Simulation summary

With HSE12s, we obtain for WNi2Si3 (Pmc21) a computed electronic band gap of 0.00 eV.
Calculations on Sc4Cu3Ag3 (Amm2) with HISS yield a cell volume per atom of 17.9 Å³/atom.
With GGA-PBEsol, we obtain for Ti6FeGe2 (P-62m) an a-axis length of 7.130 angstrom and a c-axis lattice parameter of 3.111 angstrom.
Calculations on La substituting for Ba in BaPtCu (P-6m2) (1 in 8) with r2SCAN+D3(BJ)-ATM yield a density of states within about 0.4 eV of the Fermi energy of 0.395 states/eV per atom.
Calculations on phosphorus at the zinc position in zinc-blende ZnTe (1 in 16) with HSE (remark: doubtful) yield a total magnetic moment per cell of 1 μ_B and a maximum site-projected spin moment of 0.286 μ_B.
Calculations on a neutral S-on-V antisite in TaWV2S8 (P-6m2) (36-atom cell, from the pure elements) with optPBE-vdW (remark: doubtful: it includes the strain energy of another functional's geometry) yield a formation enthalpy of 4.91 eV.
With r²SCAN, we obtain for La2AsSe (P4/mmm) an a-axis length of 4.350 angstrom and a c-axis lattice parameter of 6.142 angstrom.
With HSE, we obtain for a neutral vacancy on the carbon sublattice (site 2 of 2) in TaNbC2 (R3m) (28-atom cell) a density of states within about 0.4 eV of the Fermi energy of 0.193 states/eV per atom.
With r²SCAN, we obtain for the (010) facet of CdHg4SeTe4 (Imm2) (6.8 Å film) an IP of 5.10 eV.
With HSE, we obtain for neutral copper in an interstitial position in K2AlH5 (P4/mmm) (32-atom cell, from the pure elements) a formation enthalpy of 2.06 eV.
Calculations on the (100) facet of NaAg2Cl3 (I4/mmm) (7.8 Å film) with HSE yield an average nearest-neighbor distance ⟨dNN⟩ of 2.675 angstrom, a separation of the film's two opposite outermost atomic planes of 6.215 angstrom and a minimum nearest-neighbour distance of 2.607 angstrom.
With optB88-vdW, we obtain for tellurium at the selenium position (site 1 of 3) in TaW3S2Se6 (Pmm2) (1 in 12) (remark: doubtful: it includes the strain energy of another functional's geometry) a substitution energy of 0.78 eV.
Calculations on LaIrZn (P-62m) with PET-OMat-S (machine-learned potential) yield a GH of 31.25 GPa, an E_Hill of 84.21 GPa, an elastic stiffness coefficient c11 of 119.0 GPa, an elastic stiffness coefficient c12 of 65.78 GPa, an elastic stiffness coefficient c13 of 81.34 GPa and an elastic stiffness coefficient c33 of 143.8 GPa.
With PET-OMat-S (machine-learned potential), we obtain for Pt4NiAlCo4 (Cmmm) a cell volume per atom of 13.2 Å³/atom.
Calculations on a neutral platinum-on-niobium antisite defect in Nb2PtPd9 (P4/mmm) (24-atom cell, from the pure elements) with r²SCAN (remark: doubtful) yield a formation enthalpy of 1.45 eV.
Calculations on a (001)-oriented film of SrMg6La5 (about 8 Å thick ({110} on the underlying cubic axes), with Lu for the outermost La) with HSE (remark: doubtful) yield a density of states within about 0.2 eV of the Fermi energy of 0.761 states/eV per atom.
Calculations on the (110) facet of CaLa3Pt2 (Pmc21) (8.6 Å film) with HSE yield a density of states within about 0.2 eV of the Fermi energy of 0.700 states/eV per atom.
With r2SCAN+D3(BJ), we obtain for RbBS3 (P21/c) a computed electronic band gap of 2.66 eV.
Calculations on CaScCu2Ga2 (P-3m1) with PET-OMAD-S (machine-learned potential) yield an E_f of -0.47 eV per atom.
With r²SCAN, we obtain for LiFeAl2O6 (C2/m) (remark: not the ground state) a maximum site-projected spin moment of 2.567 μ_B.
Calculations on IrCuS3 (C2/m) with SevenNet-l3i5 (machine-learned potential) yield an E_f of -0.26 eV per atom.
With r²SCAN, we obtain for the (001) surface of LiGaSi2O6 (C2/c) (5.0 Å film) a computed direct band gap of 2.545 eV.
When ScVO4 (I41/amd) is measured, the volume is 11.72 Å³/atom (diffraction). Calculations on scheelite ScVO4 with r²SCAN yield a cell volume per atom of 10.4 Å³/atom.
Calculations on CoRuP2 (P21/m) with optPBE-vdW yield a density of states within about 0.2 eV of the Fermi energy of 0.371 states/eV per atom.
Calculations on the (110) facet of AuCuSi (F-43m) (10.1 Å film) with DFT-LDA (remark: doubtful: it includes the strain energy of another functional's geometry) yield an E_surf of 1.14 J/m².
With r²SCAN, we obtain for a neutral Ga-on-La antisite in La2Pd4GaAs3 (P-4m2) (30-atom cell) a mean outward NN displacement Δr around the defect of -0.007 angstrom and a maximum atomic displacement in the host lattice of 0.090 angstrom.
Calculations on the (110) facet of Fr2Ni3S4 (Fmmm) (7.6 Å film) with r2SCAN+rVV10 (remark: doubtful: it includes the strain energy of another functional's geometry) yield an E_surf of 0.88 J/m².
Calculations on the (11-20) facet of CoCu3Al6 (P3m1) (4.1 Å film) with EAM (force field) yield an E_surf of 1.15 J/m².
With PBEsol+DMFT, we obtain for a neutral vacancy on the nitrogen sublattice in Cs2FeNiC6N6 (Fm-3m) (32-atom cell) a highest long-lived on-site d-electron moment in the paramagnetic (PM) phase of 1.842 μ_B and a largest unscreened (instantaneous) d-shell local moment of 1.913 μ_B.
With r2SCAN+SOC, we obtain for the (11-20) facet of CdSnS2 (P63mc) (6.0 Å film) (remark: doubtful: it includes the strain energy of another functional's geometry) an E_surf of 0.25 J/m².
Calculations on niobium at the zirconium position in Zr2Pd9Ge (P4/mmm) (1 in 4) with HSE12s (remark: doubtful: the average over energy may be far from the value at the Fermi level itself, and can even change the other way) yield a density of states within about 0.4 eV of the Fermi energy of 0.297 states/eV per atom.
With HISS, we obtain for vanadium at the tantalum position (12-fold site) in Ta3B4 (Immm) (1 in 15) a density of states within about 0.4 eV of the Fermi energy of 0.226 states/eV per atom.